First-principles data

## titanium beryllide [I4/mmm]
r2SCAN+rVV10 results
V/N: 8.5 Å³ per atom

## MnP-type nickel monosilicide [Pnma]
AM05 results
isotropic shear modulus: 84.8 GPa
E_iso: 221 GPa
isotropic Poisson's ratio: 0.303
elastic modulus C11: 295 GPa
elastic modulus C12: 188 GPa
elastic modulus C13: 101 GPa
lab value: NiSi (Pnma): Young's modulus 132 GPa (average for polycrystalline thin film)

## GdVO4 [I41/amd]
vdW-DF3-opt2 results
elastic modulus C33: 297 GPa
elastic modulus C44: 42.9 GPa
elastic modulus C66: 13.6 GPa

## NbSe3 [P21/m]
LDA results
V/N: 20.4 Å³ per atom
lab value: volume 21.30 Å³/atom (diffraction)

## α-magnesium bismuthide
RPBE results
compression modulus: 34 GPa
lab value: bulk modulus 37 GPa (trigonal CaAl2Si2-type, 300 K, equation of state fit to powder XRD)

## cubic BaZrO3 [Pm-3m]
revTPSS results
isotropic shear modulus: 97.7 GPa
E_iso: 243 GPa
isotropic Poisson's ratio: 0.244
elastic modulus C11: 316 GPa
elastic modulus C12: 79.9 GPa
elastic modulus C13: 79.9 GPa
lab value: shear modulus 103 GPa, Young's modulus 240.5 GPa (polycrystal, 96% dense, 298 K), Poisson's ratio 0.237 (polycrystal, 96% dense, 298 K)

## C14 Os2Y [P6_3/mmc]
rVV10 results
Os spin moment: 0.00 μ_B

## nickel(II) oxide [Fm-3m]
rVV10 results
transverse optical phonon frequency at the Γ point: 336 cm-1
lab value: zone-centre TO phonon 400 cm⁻¹ (298 K, green NiO, infrared)